First-principles data

| Compound | Space group | System | experiment | Functional | Remark | Result |
|---|---|---|---|---|---|---|
| TiS2 | P-3m1 | - | - | LDA | - | density of states within about 0.2 eV of the Fermi level 0.220 states/eV per atom; mean Fermi velocity 3.930 10⁵ m/s |
| cubic LiCa2Tl | No. 225 | - | - | MACE-MPA-0 (machine-learned potential) | - | volume 28.9 Å³/atom |
| trigonal CaZn2P2 | No. 164 | +1.5% biaxial strain in the (11-20) plane, other dimensions held | - | GLLB-SC | - | calculated band gap 1.53 eV |
| monoclinic RuO4 | No. 15 | -0.75% biaxial strain in the (100) plane | unstrained RuO4 (monoclinic, C2/c): density 3.29 g/cm³ (relative density) | r2SCAN+D3(BJ) | - | lattice constant a 9.162 Å; lattice constant b 4.275 Å; lattice constant c 8.209 Å; density 3.808 g/cm³; mean distance to the nearest neighbour 1.688 Å; shortest distance from Ru to its first shell of neighbours 1.688 Å |
| GaAl3Sb4 | P-4m2 | at 2 GPa | - | LDA | - | change in volume -3.228 % |
| monoclinic TaNbP2 | No. 7 | +0.75% biaxial strain in the (001) plane | - | PBEsol | - | longest distance from Nb to its first shell of neighbours 2.537 Å; strain normal to the (001) plane -0.626 % |
| tetragonal In5P4As | No. 82 | - | - | PBE | doubtful: the gap is so narrow that the bands may be inverted | mean electron effective mass 0.02 m_e |
| WC-type VN | - | - | VN (cubic, Fm-3m): density 6.11 g/cm³ | PBE | - | density 6.264 g/cm³; mean distance to the nearest neighbour 2.063 Å; lattice constant a 2.741 Å; lattice constant c 2.647 Å; shortest distance from V to another atom 2.063 Å |
| Zr2SSe3 | - | freestanding sheet, on the lattice of Sn2SSe3 | - | LDA | doubtful | electron affinity 5.45 eV |
| trigonal Zr5S8Se2 | No. 164 | on the lattice of Sn5S8Se2 | - | PBE+D3(BJ) | - | calculated smallest direct gap 0.975 eV |
| tetragonal CoPdPt2Ge2Si2 | No. 107 | +1% biaxial strain in the (001) plane | - | PET-OMAD-S (machine-learned potential) | - | energy relative to the unstrained cell 2.135 meV/atom; mean in-plane stress, positive in tension 2.372 GPa |
| cubic Ac2ZnGe | No. 225 | - | - | PBEsol | - | elastic constant C44 26.81 GPa; Poisson's ratio (Hill average) 0.312; longitudinal speed of sound in a polycrystal 3.055 km/s; transverse speed of sound in a polycrystal 1.596 km/s; elastic Debye temperature 174.8 K |
| cubic Rb2SnBr6 | - | at 1 GPa | - | PBEsol | - | volume 31.3 Å³/atom |
| telluronevskite (Bi3TeSe2) | - | - | - | LDA | doubtful: it includes the strain energy of another functional's geometry | formation energy -0.24 eV/atom |
| monoclinic CoPdSi2 | No. 11 | +2.4% shear strain between [100] and [010] | - | SevenNet-l3i5 (machine-learned potential) | - | energy relative to the unstrained cell 1.172 meV/atom; shear stress 1.165 GPa |
| orthorhombic PtNiSi2 | No. 31 | - | - | PBEsol | - | volume 13.4 Å³/atom |
| monoclinic InGaO3 | No. 8 | +1.5% shear strain between [010] and [100] | - | SevenNet-l3i5+D3(BJ) (machine-learned potential) | - | energy relative to the unstrained cell 0.274 meV/atom; shear stress 0.485 GPa |
| monoclinic AgCu2Al3O6 | No. 12 | -1.5% biaxial strain in the (001) plane, other dimensions held | - | revPBE+D3(BJ) | - | hole mass (harmonic mean over directions) 1.391 m_e |
| monoclinic Na4NiPdAs4 | No. 12 | - | - | PET-OMat-S (machine-learned potential) | - | bulk modulus 28 GPa |
| SnO2 | P6222 | - | SnO2 (P42/mnm): band gap 3.54 eV | B3LYP | - | calculated smallest direct gap 3.942 eV |
| trigonal In2Ga2SSe3 | No. 156 | +3% biaxial strain in the (0001) plane | - | PBE+D3(BJ) | - | strain normal to the (0001) plane -1.872 % |
| trigonal PtNiCu3 | No. 156 | on the lattice of PtNiAl3 | - | PBE | doubtful | density of states within about 0.2 eV of the Fermi level 0.798 states/eV per atom |
| rhombohedral RuCu3 | No. 166 | - | - | PET-OMat-S (machine-learned potential) | - | shear modulus (Hill average) 68.79 GPa; Young's modulus (Hill average) 181.7 GPa; elastic constant C11 295.5 GPa; elastic constant C12 133.7 GPa; elastic constant C13 97.83 GPa; elastic constant C33 276.2 GPa |
| CaZn3O4 | Amm2 | +2% biaxial strain in the (010) plane | - | MACE-MPA-0+D3(BJ) (machine-learned potential) | - | volume 14.1 Å³/atom |
| Fe3Co4Ni5 | Pmmm | - | - | PBE | - | net magnetic moment 1.49 μB/atom |
| trigonal In4Ga4SSe7 | No. 156 | +1.5% biaxial strain in the (0001) plane | - | r2SCAN+D3(BJ) | - | strain normal to the (0001) plane -0.908 % |
| rhombohedral Fe2CoPd | No. 160 | - | - | PBE | - | formation energy 0.08 eV/atom |
| monoclinic LuScAl2O6 | No. 14 | - | - | PW91 | doubtful: it includes the strain energy of another functional's geometry | formation energy -3.22 eV/atom |
| hexagonal Na2InBC2 | No. 187 | - | - | PBE | - | density of states within about 0.2 eV of the Fermi level 0.228 states/eV per atom |
| 2H-CuGaO2 | P63/mmc | +2% biaxial strain in the (0001) plane | - | PBE | - | lowest optical phonon at the zone centre (negative if imaginary) 45.01 cm⁻¹; mean electronic relative permittivity 5.738; long-wavelength refractive index (mean over directions) 2.395 |
| orthorhombic LiSbO2 | No. 51 | +3% biaxial strain in the (001) plane, other dimensions held | - | LDA | doubtful: it relaxed to a cell whose proportions differ from the given one's by over 8% | energy relative to the unstrained cell 15.22 meV/atom; mean in-plane stress, positive in tension 6.086 GPa |
| orthorhombic ScPb2NbO6 | No. 25 | -0.8% uniaxial strain along [010] | unstrained ScPb2NbO6 (alloy, Pm-3m): band gap 3.2 eV (optical absorption edge) | PBEsol | - | calculated smallest direct gap 2.319 eV |